DFT results

ZrTiMoN3 (space group I4mm) by MACE-MPA-0 (machine-learned potential) → elastic tensor component C44 71.09 GPa, polycrystalline Poisson's ratio ν (Hill average) 0.321, longitudinal wave velocity of the polycrystalline aggregate 7.408 km s⁻¹, transverse elastic wave velocity in the polycrystal 3.807 km s⁻¹, θ_D^el 572.2 K
CrSi2 (space group P4/mmm) by hybrid DFT (HSE06) (remark: not the ground state) → magnetic moment 0.64 μB/atom
SnZn3S2Se2 (space group Cmm2) by DFT (r2SCAN) → hole conductivity effective mass (directional harmonic mean) 0.661 m₀
NiNb2O6 (space group P-421m) by DFT (r2SCAN) → atomic volume 11.3 Å^3/atom; vs measured: NiNb2O6 (Pbcn): volume = 11.09 Å³/atom (diffraction)
C6H4BBrO2 (space group C2/c) by HSE06+D3 → calculated E_g (direct) 4.837 eV
CH8N4O4Te (space group P-1), +2% biaxial strain in the (100) plane by r2SCAN+rVV10 → hole conductivity effective mass (directional harmonic mean) 2.603 m₀, strain energy E_s 0.332 meV/atom, average in-plane stress (tensile positive) 0.204 GPa
C14H24CoN2O15As4 (space group C2/c), on the lattice of C14H24CoN2O15P4 by TASK → maximum site-projected spin moment 2.739 Bohr magnetons
Cd2NiO3 (space group P-3m1), spins tetrahedral by DFT (LDA) → maximum site-projected spin moment 1.431 Bohr magnetons, magnetic energy difference E − E(FM start) 24.98 meV per Ni atom
Ba4Ta2O9 (space group P63/m), at 12 GPa by optPBE-vdW → hole conductivity effective mass (directional harmonic mean) 2.291 m₀
Nb3As2 (space group P4/m) by DFT (r2SCAN) → calculated density 8.253 g cm⁻³, mean nearest-neighbour distance 2.616 Å, lattice constant a 9.949 Å, cell parameter along the c axis 3.485 Å, mean radius of the first coordination shell around the niobium site 2.765 Å
Cd2Zn5S4Se3 (space group R3m) by PET-MAD-S 1.6 (machine-learned potential) → atomic volume 22.5 Å^3/atom
Co6Ag (space group C2/m) by MACE-MPA-0 (machine-learned potential) → formation energy per atom 0.20 eV/atom
ordered Sc0.5Ga0.5N (space group P3m1), at 6 GPa by hybrid DFT (HSE06) → calculated band-gap energy 3.52 eV
NbRh8 (space group I4/mmm) by rSCAN → density of states within about 0.2 eV of the Fermi energy 1.069 states/eV per atom
BeCd3S4 (space group I-42m) by AM05 → atomic volume 21.8 Å^3/atom
HfNb3N2 (space group P4mm), on the lattice of HfW3N2 by DFT (r2SCAN) → B_0 313 GPa